Formula & Symmetry & Case & Theory & Remark & Result & observed \\
\hline
As2Se3 & C2/m & V substituting for As (3-fold site), 1 in 12 & rVV10 & - & net spin moment of the cell 2 μB; largest spin moment on one atom 1.707 μB & - \\
AgNbSe3 & Cmcm & (100) surface, 6.9 Å film & PET-OMAD-S (machine-learned potential) & - & surface energy 0.72 J/m² & - \\
Ti$_2$VPd & Ama2, #40 & - & HSE12s & - & calculated band gap 0.00 eV & - \\
MoPt$_2$Ag & P4/mmm, #123 & - & DFT (PBEsol) & - & density of states within about 0.4 eV of the Fermi level 0.571 states/eV per atom & - \\
SnPtO$_4$ & I4$_1$md, #109 & - & r2SCAN meta-GGA & - & calculated band gap 1.26 eV & - \\
PbCd$_2$STe$_2$ & P3m1, #156 & (11-20) surface plane, 4.7 Å film & sX-LDA & - & calculated band gap 2.41 eV & - \\
MnPdTe & R3m, #160 & Mg incorporated on the Mn sublattice (MgMn), 1 in 8 & DFT (PBEsol) & - & density of states within about 0.4 eV of the Fermi level 0.264 states/eV per atom; spin polarisation near the Fermi level -13.62 %; net spin moment of the cell 4.914 μB; largest spin moment on one atom 4.198 μB & - \\
AlGaTe$_5$ & I-4, #82 & - & DD-r²SCANH & - & calculated band gap 1.88 eV & - \\
Li$_2$Si$_3$GeAs$_6$ & P1, #1 & - & r2SCAN meta-GGA & - & volume 21.9 Å³ per atom & - \\
Ti2C & - & (100) film, about 10 Å thick, with Cr for the outermost Ti & HSE06 hybrid DFT & - & net magnetic moment 0.47 μB per atom & - \\
Cd4ZnO5 & R3m & - & r2SCAN meta-GGA & - & bulk modulus 111 GPa & - \\
silver selenate & Fddd, #70 & - & MACE-MPA-0 (machine-learned potential) & doubtful: it relaxed to a cell whose proportions differ from the given one's by over 8% & volume 15.8 Å³ per atom & volume 14.60 Å³/atom (diffraction) \\
MgBeSi$_2$P$_4$ & I-4, #82 & - & PET-OMAD-S (machine-learned potential) & - & bulk modulus 84 GPa & - \\
HfVO$_4$ & - & film, in (001) orientation,, about 10 Å thick ({110} on the underlying tetragonal axes), with Se for the outermost O & DFT-LDA & doubtful & work function 5.98 eV & - \\
Ni3ZnAl2 & P4/mmm & (110) surface, 6.1 Å film & r²SCAN+rVV10 & - & work function 4.90 eV & - \\
TaIrCu4 & F-43m & - & MS2 & - & density of states within about 0.4 eV of the Fermi level 0.352 states/eV per atom & - \\
copper(III) oxide & Fdd2, #43 & (010) surface plane, 14.9 Å film & HSE06 hybrid DFT & - & surface energy 1.30 J/m² & - \\
Ti$_5$Fe$_4$Ga & P4/mmm, #123 & (101) surface plane, 8.6 Å film & r²SCAN+rVV10 & doubtful: it includes the strain energy of another functional's geometry & surface energy 3.04 J/m² & - \\
Rh$_3$Pt & P4/mmm, #123 & - & DFT (PBEsol) & - & formation energy -0.01 eV per atom & - \\
TaCo & Cmcm, #63 & (010) surface plane, 8.3 Å film & HISS & doubtful: it includes the strain energy of another functional's geometry & surface energy 3.14 J/m² & - \\
SrRu$_2$O$_6$ & P6$_3$/mcm, #193 & - & MACE-MPA-0 (machine-learned potential) & - & lowest optical phonon at the zone centre (negative if imaginary) 43.76 cm⁻¹ & - \\
Cd$_3$Zn$_2$Se$_2$Te$_3$ & Imm2, #44 & (010) surface plane, 8.7 Å film & r²SCAN+rVV10 & - & ionization potential 5.41 eV & - \\
Hf$_3$TiS$_5$Se$_3$ & Cm, #8 & two-dimensional (2D) nanosheet, 1 layer & rVV10 & - & formation energy -1.38 eV per atom & - \\
SrNiSi$_2$ & R-3m, #166 & In incorporated on the Si sublattice (InSi), 1 in 16 & vdW-DF2 & - & density of states within about 0.4 eV of the Fermi level 0.389 states/eV per atom & - \\